{"compound": "titanium tritelluride", "space_group": "P2_1/m, monoclinic", "system": "(001) surface", "method": "r2SCAN+rVV10", "workfunction [eV]": 4.83}
{"compound": "AlO32Se7Te8", "space_group": "P1, triclinic", "method": "r2SCANh", "atomic volume [Å³/atom]": 15.8}
{"compound": "PbCu16Si7Se16S8", "space_group": "Pm", "method": "r2SCANh", "theoretical band gap including spin-orbit coupling [eV]": 0.59, "calculated density [g cm⁻³]": 5.10, "formation energy ΔEcp relative to the most competing phases [meV per atom]": 55}
{"compound": "In2NaPSe2", "space_group": "I-4m2, tetragonal", "method": "r2SCAN+rVV10", "lowest antisite pair formation energy [eV]": 1.60}
{"compound": "As2Ge2Se5", "space_group": "P-3m1, trigonal", "method": "HSE06+D3", "ΔEf [eV atom⁻¹]": -0.14}
{"compound": "DyMg3", "space_group": "Fm-3m, cubic", "method": "r²SCAN", "atomic volume [Å³/atom]": 24.2, "experimental value": "volume 23.99 Å³/atom (diffraction)"}
{"compound": "Sn2Zr", "space_group": "P6_222, hexagonal", "system": "(10-11) surface", "method": "r²SCAN", "workfunction [eV]": 4.31}
{"compound": "In2PbS4", "space_group": "Pnma, orthorhombic", "method": "G0W0 with spin-orbit coupling", "theoretical bandgap [eV]": 2.17}